Computed values

We ran r²SCAN on BeCO₃ in P2₁2₁2₁, #19 and found that its formation energy is -2.03 eV per atom. Experiment gives BeCO3 (phase not stated) a formation enthalpy of -234.6 kcal/mol, or -2.035 eV/atom (298 K).
When MgTaO₃F in Amm2, #38 is calculated with r²SCAN, the formation energy is -3.27 eV per atom.
When K2LiFe3Se4 in C2/c is calculated with r²SCAN, the formation energy is -0.87 eV per atom.
We ran r²SCAN on scheelite-type RbIO₄ and found that its formation energy is -0.75 eV per atom.
When Cs₂KCr₃F₁₂ in R3̄m, #166 is calculated with r²SCAN, the formation energy is -3.16 eV per atom.
When CuMo₃Se₄ in P1̄, #2 is calculated with r2SCAN+rVV10, the formation energy is -0.50 eV per atom.
When TiW4C5 in R-3m is calculated with r²SCAN, the formation energy is -0.32 eV per atom.
When CuO in P6₂22, #180 is calculated with r2SCAN+rVV10, the formation energy is -0.72 eV per atom. In the lab, CuO (tenorite, C2/c) shows a formation enthalpy of -157.3 kJ/mol (298 K).
When Li₂MnSe₂Cl in P3̄m1, #164 is calculated with r²SCAN, the formation energy is -1.36 eV per atom.
When 4H-BaRuO₃ in P6₃/mmc, #194 is calculated with PBE, the formation energy is -1.80 eV per atom.
When C₁₀H₁₀O₄S₂ in P1̄, #2 is calculated with r2SCAN+D4, the formation energy is -0.35 eV per atom.
When NaFeO₂ in I4̄2d, #122 is calculated with PBE, the formation energy is -1.51 eV per atom. Experimentally, Na2Fe2O4 (phase not stated) has a formation enthalpy of -1330.5 kJ/mol (298 K).
When KBBr4 in Cmcm is calculated with PBE, the formation energy is -0.95 eV per atom.
When Li₂GeO₃ in Cmc2₁, #36 is calculated with HSE06, the formation energy is -2.04 eV per atom.
When CuMnF₄ in I4/mcm, #140 is calculated with HSE06, the formation energy is -2.37 eV per atom.
We ran HSE06 on CsTlSe in F4̄3m, #216 and found that its formation energy is -0.75 eV per atom.
When beta-V₂O₅ is calculated with r2SCAN+U, the formation energy is -2.27 eV per atom. Experimentally, V2O5 (Pmmn) has a formation enthalpy of -1551 kJ/mol (powder, 298 K, standard enthalpy quoted from the CRC Handbook).
We ran rev-vdW-DF2 on NaNbOCl4 in P1 and found that its formation energy is -1.87 eV per atom.
We ran r²SCAN on RbSc(CO₃)₂ in R3̄, #148 and found that its formation energy is -2.27 eV per atom.
We ran PBEsol on PtCuBe2 in Fm-3m and found that its formation energy is -0.48 eV per atom.
When LiSrGaN2 in P3m1 is calculated with r²SCAN, the formation energy is -0.66 eV per atom.
When CBr₃F in Pnma, #62 is calculated with r2SCAN+rVV10, the formation energy is -0.31 eV per atom.
When NaAgS in Fddd, #70 is calculated with r2SCAN+rVV10, the formation energy is -0.72 eV per atom.
We ran r2SCAN+U on BaCo₂O₄ in I4̄, #82 and found that its formation energy is -1.63 eV per atom.
We ran vdW-DF-cx on Ir₄SbTe₇ in R3, #146 and found that its formation energy is -0.25 eV per atom.
We ran r2SCAN+U on KMn₂O₃ in Immm, #71 and found that its formation energy is -1.91 eV per atom.
We ran r2SCAN+rVV10 on Pb2ZrTiO6 in I4mm and found that its formation energy is -2.67 eV per atom.
We ran r2SCAN+rVV10 on MnHfO4 in P2/c and found that its formation energy is -2.92 eV per atom.
When MnF₃ in I4₁22, #98 is calculated with r2SCAN+U, the formation energy is -2.65 eV per atom. When MnF3 (C2/c) is measured, the formation enthalpy is -1071.1 kJ/mol (298 K).
We ran PBE on KAu2Tl in Fm-3m and found that its formation energy is -0.08 eV per atom.
We ran HSEsol on NaAlSiS₄ in I222, #23 and found that its formation energy is -1.12 eV per atom.
We ran r²SCAN on LiLuSn in F-43m (no spin) and found that its formation energy is -0.44 eV per atom.